| Formula | Symmetry | System | Theory | Remark | Result | measured |
|---|---|---|---|---|---|---|
| barium aluminum tin oxide BaAl₂SnO₆ | R32 | at a pressure of 4.5 GPa | PBE | doubtful | mh* (harmonic average over directions) 1.197 mₑ | - |
| intermetallic Ag₂CoSn | P4/nmm | shear strain of +3.6% between the [001] and [110] directions | MS2 | - | electronic DOS in a window of about ±0.2 eV centered on the Fermi energy 0.347 states/eV per atom | - |
| strontium scandium titanium oxide SrSc₂TiO₆ | R3 | - | LDA | doubtful | mh* (harmonic average over directions) 2.250 mₑ | - |
| Se | P3121 | -2% uniaxial strain along [11-20] | r2SCAN+D3(BJ) | doubtful: it relaxed to a cell whose proportions differ from the given one's by over 8% | average volume per atom 26.6 A^3/atom | unstrained Se (P3121): volume 27.26 Å³/atom (diffraction) |